When BOF (#45) is calculated with r2SCAN+D4, the E_form is -2.77 eV/atom. When B3O3F3 (phase not stated) is measured, the formation enthalpy is -2454 kJ/mol, or -2.826 eV/atom (298.15 K, solution calorimetry).

When the CsCl-type ReTi (110) surface is calculated with DFT-PBE, the surface energy per unit area is 2.70 J/m².

When Si: silicon with 1 In and 2 Si added, in charge state +2, structure 990dc6 is calculated with PBEsol, the ΔE vs. initial structure is -1.05 eV.

When GeO₂ doped to 10^15.6 cm⁻³ with aluminum, grown at 1100 °C in 10^0 bar of hydrogen with the anion chemical potential a fraction 1 of the way from the anion-poor to the anion-rich limit, and subsequently annealed at 650 °C is calculated with HSE (33% exact exchange) with charged-cell correction (remark: hydrogen from H2 or its compound with the anion, whichever gives it the lower chemical potential), the acceptor ionization energy EA is 0.692 eV.

We ran DFT-PBE on the Co₂BaSi₂ (001) surface (#139) (another termination, nonmagnetic calculation) and found that its surface energy per unit area is 0.97 J/m².

When Ni₄ScAs₂ (#136) is calculated with DFT (r2SCAN), the net magnetic moment μ is 0.00 μB/atom.

We ran hybrid DFT (HSE06) on cubic BaZrO3 (Pm-3m) and found that its theoretical bandgap is 4.71 eV. Measurements on it find a band gap of 5.3 eV (cubic perovskite).

When the (100) surface of La2Ru (I4/mcm) is calculated with DFT-PBE, the surface energy per unit area is 0.40 J/m².

We ran DFT (r2SCAN) on PtIr₂Hf (#123) and found that its net magnetic moment μ is 0.00 μB/atom.

We ran DFT (r2SCAN) on PdLaGe (#59) and found that its net magnetic moment μ is 0.00 μB/atom.

When the (01-11) surface of ScCu2P2 (P-3m1) is calculated with RPBE (remark: on (01−11), nearest to P), the RPBE energy barrier for dissociative chemisorption of H₂(g) is 1.02 eV, the RPBE transition-state energy for H₂ dissociation is 1.02 eV and the RPBE dissociative adsorption energy of H₂ (adjacent fragments) is 0.02 eV.

When Al₄CaCsGe₄ (#123) is calculated with DFT-PBE, the E_form is -0.24 eV/atom.

We ran HSE06 conduction edge with PBEsol band alignment on Au on AO-ended BaZrO3 at +0% strain, with Ti in its skin and found that its electron SBH is 2.71 eV.

When CdCaN (#129) is calculated with DFT (r2SCAN), the V/N is 17.6 Å^3/atom.

When CuAlS2 (P-4m2) is calculated with HSE06+D3, the theoretical bandgap is 2.93 eV. As measured, CuAlS2 (chalcopyrite, I-42d) has a band gap of 3.5 eV (direct).

We ran r2SCAN+rVV10 on the SnPtTh₂Ge₂ (001) surface (#44) and found that its surface energy per unit area is 1.10 J/m².

We ran DFT (r2SCAN) on SnCdF₆ (#148) and found that its ρ_calc is 4.78 g/cm3, its ΔE vs. competing phases is -72 meV/atom and its cohesion energy is 3.85 eV/atom.

When Ru₆EuCeB₄ (#47) is calculated with DFT (r2SCAN), the ρ_calc is 9.86 g/cm3, the ΔE vs. competing phases is 11 meV/atom, the cohesion energy is 6.17 eV/atom and the N(EF) is 0.77 per eV per atom.

We ran hybrid DFT (HSE06) on La₃AsS₃ (#5) and found that its theoretical minimum vertical gap between the valence and conduction bands is 1.30 eV.

We ran DFT-PBE on Co2GaGe2 (P-3m1) and found that its V/N is 14.0 Å^3/atom.

When threefold-coordinated N in 6 nm HfO₂ on 1.28 nm SiO₂ is calculated with hybrid DFT (HSE06), the EB is 0.000 eV.

We ran HSE06+D3 on AlGaS₃ (#12) and found that its theoretical bandgap is 2.63 eV.

When the Y₂O₂Te (105) surface (#139) is calculated with r2SCAN+rVV10, the surface energy per unit area is 1.01 J/m².

When HfO2: the (−111) surface of monoclinic HfO2 with 2 F and 2 H added, and 1 O removed, structure 64a9ac is calculated with DFT (r2SCAN), the ΔE vs. initial structure is -3.13 eV.

We ran r2SCAN on CuInSe₂ with Cd impurities at 10^20.1 cm⁻³, obtained under growth conditions of T = 950 °C, anion share 0.95 and Cu share 1 and found that its base-10 logarithm of the hole concentration per cm³ is 21.16, its log₁₀ of the concentration of compensating charges in cm⁻³ is 19.56 and its supersaturation (μ − μ_sat) is -0.330 eV.

We ran r2SCAN+D4 on GaScS₃ (#164) and found that its E_form is -1.48 eV/atom.

We ran the study of a defect (r2SCAN+rVV10, against HSE06's band edges, with one trapped carrier's self-interaction removed) on H in an interstitial position (Hᵢ) in Ba₅Te₂O₁₁ (#71) and found that its mid-gap defect formation energy in the most favourable chemical-potential limit is 0.28 eV.

We ran RPBE on the Al₂PtSr (010) surface (#63) (remark: on (010), nearest to Al) and found that its RPBE energy barrier for dissociative chemisorption of N₂(g) is 1.29 eV, its DFT-RPBE N₂ dissociation barrier relative to the adsorbed molecule is 1.48 eV, its RPBE transition-state energy for N₂ dissociation is 1.29 eV and its RPBE dissociative adsorption energy of N₂ (adjacent fragments) is 0.45 eV.

When RbBiRh2O6 (R-3) is calculated with DFT-PBEsol, the average surface energy of the equilibrium crystal shape is 0.55 J/m², the percentage area of the main crystallographic form in the equilibrium habit is 51 %, the flatness of the equilibrium crystal shape is 2.76, the elongation of the Wulff shape is 1, the sphericity (Wulff construction) is 0.77 and the formation energy of a 5 nm nanoparticle is -1.028 eV/atom.

We ran r2SCAN+rVV10 on InPt₄La (#216) and found that its net magnetic moment μ is 0.00 μB/atom.

We ran DFT-PBE on rock salt CdO and found that its V/N is 13.6 Å^3/atom. Experiment gives it a volume of 12.94 Å³/atom (diffraction).

When HfLu₃CN₃ (#160) is calculated with DFT (r2SCAN), the ρ_calc is 12.00 g/cm3, the ΔE vs. competing phases is 58 meV/atom, the cohesion energy is 6.93 eV/atom and the N(EF) is 0.05 per eV per atom.